Computed values

PBEsol predicts that Na$_3$CuO$_3$ [#136] (+1.5% isotropic strain within the (110) plane) has a mean atomic volume of 13.6 A^3/atom. Experiment gives unstrained Na3CuO3 (Cmce) a volume of 12.85 Å³/atom (diffraction).

PBEsol predicts that HfNiGe [#216] has a mean atomic volume of 16.2 A^3/atom.

r²SCAN predicts that MgHg$_3$O$_4$ [#6] has an E$_{form}$ of -0.88 eV per atom.

revPBE gives cubic Laves phase LaAl$_2$ [#227] an electronic density of states near the Fermi level (within about 0.2 eV) of 0.621 states/eV per atom.

PBE+D3(BJ) predicts that Hg$_2$SSe [#160] has a mean atomic volume of 27.8 A^3/atom.

HSE06@PBE predicts that an isolated sheet of Hf$_4$ZrS$_{10}$ (uniaxial ΔL/L$_0$ = +3% along the in-plane direction orthogonal to a shortest lattice vector) has an electron affinity (EA) of 4.72 eV.

GW (G0W0 from PBE) predicts that WMoS$_3$Se [#156] has a computed band-gap energy of 1.36 eV.

PBEsol gives CdMg$_3$S$_4$ [#38] a crystallographic density D$_x$ of 2.698 g/cm^3, a mean nearest-neighbour (NN) spacing of 2.443 Å, a lattice constant a of 4.092 Å, a lattice parameter b of 9.662 Å, a c-axis lattice parameter of 9.763 Å and a ⟨d⟩ from the Mg site to its 4 NNs of 2.450 Å.